First-principles data

SiSn (#119) by LDA => V/N 20.6 Å³ per atom
Si5C7 (Cm) by SevenNet-l3i5 (machine-learned potential) => V/N 10.9 Å³ per atom
LiNiOS (R3m), at 8 GPa by PBEsol => V/N 10.1 Å³ per atom
K2MoCl3Br3 (R3m), -2.25% uniaxial strain along [0001] by PBE => V/N 30.3 Å³ per atom
Ga₆P₅As (#156), +2% (0001) biaxial strain by PBE+D3 => V/N 22.0 Å³ per atom
AlGa₅N₅P (#156) by MACE-MPA-0 (machine-learned potential) => V/N 12.7 Å³ per atom
α-tellurium dioxide by AM05 => V/N 15.0 Å³ per atom [lab value: volume 14.70 Å³/atom (diffraction)]
SnCdSeTe (R3m) by LDA => V/N 26.0 Å³ per atom
Ca2CuO3 (Immm) by SevenNet-l3i5 (machine-learned potential) => V/N 12.8 Å³ per atom [lab value: volume 12.56 Å³/atom (diffraction)]
CuAu-type GaInAs₂, +1.5% (001) biaxial strain by vdW-DF-C09 => V/N 26.4 Å³ per atom
VIrSr₂O₆ (#87), +1% (110) biaxial strain by r2SCAN => V/N 11.9 Å³ per atom
Sn₃CdS₄ (#99) by LDA => V/N 23.1 Å³ per atom
titania (#154), +0.8% (0001) biaxial strain by GFN1-xTB (tight binding) => V/N 17.1 Å³ per atom [lab value: unstrained TiO2 (P42/mnm): volume 10.40 Å³/atom (diffraction)]
lanthanum lutetium oxide (#156), uniaxial strain ∥ [0001]: -0.8% by AM05 => V/N 14.1 Å³ per atom
Sn3S4Se2 (P-3m1), P-3m1 order with 17% unlike pairs by PBE+D3(BJ) => V/N 23.4 Å³ per atom
AgLiC₁₂ (#191) by MACE-MPA-0 (machine-learned potential) (remark: doubtful: it relaxed to a cell whose proportions differ from the given one's by over 8%) => V/N 10.3 Å³ per atom
Zr₂PbBaO₆ (#123), under 3 GPa pressure by SevenNet-0+D3(BJ) (machine-learned potential) => V/N 14.6 Å³ per atom
Ti₂WTaSi₄ (#25), -1% (100) biaxial strain by PET-OMat-S (machine-learned potential) => V/N 15.2 Å³ per atom
alpha-BiBO, uniaxial strain ∥ [001]: -2.4% by PET-OMAD-S (machine-learned potential) => V/N 11.4 Å³ per atom [lab value: unstrained BiB3O6 (C2): volume 11.13 Å³/atom (diffraction)]
AgTi₃ (#221) by PBEsol => V/N 16.4 Å³ per atom [lab value: AgTi3 (P4/mmm): volume 17.31 Å³/atom (diffraction)]
ScBiO3 (P63/mmc) by PET-MAD-S 1.6 (machine-learned potential) => V/N 15.3 Å³ per atom [lab value: ScBiO3 (C2): volume 13.73 Å³/atom (diffraction)]
Ni₆Ca₂P₅ (#139), uniaxial strain ∥ [001]: +1.5% by PBEsol => V/N 13.4 Å³ per atom
tetragonal BaTiO3 (P4mm), at 8 GPa by PET-OMAD-S (machine-learned potential) => V/N 12.0 Å³ per atom [lab value: BaTiO3 (P4mm) at ambient pressure: volume 12.81 Å³/atom (298 K, diffraction)]
GaB₃N₂P₂ (#38), under 4.5 GPa pressure by LDA => V/N 9.9 Å³ per atom